HSE06@PBE run on lanthanum lutetium oxide (LaLuO3) (C2/m), +2% [100] uniaxial strain finished: calculated Eg^dir = 5.734 eV [expt.: unstrained LaLuO3 (perovskite, Pnma): optical gap 5.6 eV]
HSE run on ordered Sc0.5Ga0.5N (Pna2_1) finished: calculated Eg^dir = 4.471 eV
GGA-PBE run on Mg2CdZnO4 (P3m1), +4.5% shear deformation between [1-100] and [0001] finished: calculated Eg^dir = 1.022 eV
r²SCAN run on ordered SnS1.5Se0.5 (Imm2), +1.5% (001) biaxial strain, out-of-plane dimension fixed finished: calculated Eg^dir = 1.125 eV
GGA-PBE run on Na4H3F (Pm-3m), -0.5% [110] uniaxial strain finished: calculated Eg^dir = 4.734 eV
HSE06@PBE run on PbZr3O4F6 (Fm-3m), under 12 GPa finished: calculated Eg^dir = 4.780 eV
HSE run on Y2ScAlO6 (P4/mmm), at the lattice parameters of La2ScAlO6 finished: calculated Eg^dir = 3.970 eV
B3LYP run on K2VNbO6 (Fm-3m) finished: calculated Eg^dir = 2.091 eV
HSE06@PBE run on ordered Al0.5Ga1.5O3 (R3), biaxially strained by -1.5% in the (0001) plane finished: calculated Eg^dir = 5.013 eV [expt.: Al0.5Ga1.5O3 (alloy, monoclinic beta, C2/m): band gap 5.15 eV (film, XPS energy loss onset)]
PBEsol+D3(BJ) run on wurtzite zinc monosulfide, biaxially strained by +1% in the (0001) plane finished: calculated Eg^dir = 1.912 eV [expt.: unstrained ZnS (2H, P63mc): band gap 3.91 eV (2 K, gap at Gamma)]
B3LYP run on sphalerite-type cadmium(II) telluride finished: calculated Eg^dir = 1.901 eV [expt.: band gap 1.44 eV (β, 300 K)]
HSE run on antimony(III) bromide (SbBr3) (P6_3) finished: calculated Eg^dir = 3.064 eV
PBE0@PBE run on ordered In1.5Ga0.5O3 (R3), +2.25% shear deformation between [0001] and [11-20] finished: calculated Eg^dir = 3.399 eV
optB88-vdW run on 1T-HfS2 (P-3m1), +3.38% shear strain between [1-100] and [11-20] finished: calculated Eg^dir = 1.849 eV
HSE06@PBE run on Sn3PbO4, sheet, +1.6% uniaxial strain in its plane, at right angles to a shortest lattice vector, other dimensions held finished: calculated Eg^dir = 3.660 eV
revTPSS run on SrSnN2 (P4/nmm), under 20 GPa finished: calculated Eg^dir = 1.058 eV
rVV10 run on plumbous bromide (PbBr2) (R-3m), relaxed from R-3m polymorph 2 finished: calculated Eg^dir = 2.234 eV [expt.: PbBr2 (Pnma): optical gap 3.97 eV (8 K, polarized reflectance)]
HSE06@PBE run on K4LiAlF8 (C2/m) finished: calculated Eg^dir = 7.883 eV
TPSS run on Sc3Si2N3O4 (I-4m2), at 2.5 GPa finished: calculated Eg^dir = 2.301 eV
MS2 run on SnSSe, 2D sheet finished: calculated Eg^dir = 1.795 eV
GLLB-SC run on Zr2GeSiO8 (P-4m2), biaxially strained by -1.5% in the (100) plane finished: calculated Eg^dir = 8.855 eV
LDA run on ordered GaP0.25As0.75 (I-42m) finished: calculated Eg^dir = 0.851 eV [expt.: GaP0.25As0.75 (alloy, F-43m): band gap 1.72 eV (film, photoluminescence)]
HSE06@PBE run on cubic magnesium fluorozirconate, under 5 GPa finished: calculated Eg^dir = 9.678 eV
PBEsol+U run on Ag6SiWO8 (R3) finished: calculated Eg^dir = 0.715 eV
GW (G0W0 from PBE) run on beryllium difluoride (BeF2) (Fm-3m) finished: calculated Eg^dir = 10.98 eV
r2SCAN+rVV10 run on ordered W0.5Mo0.5Se2 (Pmma) finished: calculated Eg^dir = 1.189 eV [expt.: W0.5Mo0.5Se2 (alloy, P63/mmc): smallest direct gap 1.56 eV (optical absorption at room temperature)]
HSE run on SnMgO2 (Imma), +3% (001) biaxial strain, out-of-plane dimension fixed finished: calculated Eg^dir = 2.691 eV
GGA-PBE run on ordered Sn0.25Si0.75O2 (P3) finished: calculated Eg^dir = 3.507 eV
GGA-PBE run on caesium lead fluoride (CsPbF3) (Amm2) finished: calculated Eg^dir = 3.030 eV
AM05 run on trigonal tellurium (P3_121), biaxially strained by +2% in the (0001) plane (remark: doubtful: the gap is so narrow that the bands may be crossed or inverted) finished: calculated Eg^dir = 0.136 eV [expt.: unstrained Te (P3121): band gap 0.33 eV]
GW (G0W0 from LDA) run on rutile titanium(IV) oxide (P4_2/mnm), +3% [001] uniaxial strain, lateral dimensions fixed finished: calculated Eg^dir = 3.139 eV [expt.: unstrained TiO2 (rutile, P42/mnm): smallest direct gap 3.2 eV]
GGA-PBEsol run on tin(IV) oxide (SnO2) (P3_121) finished: calculated Eg^dir = 1.787 eV [expt.: SnO2 (rutile, P42/mnm): band gap 3.8 eV (powder, UV-vis-NIR diffuse reflectance)]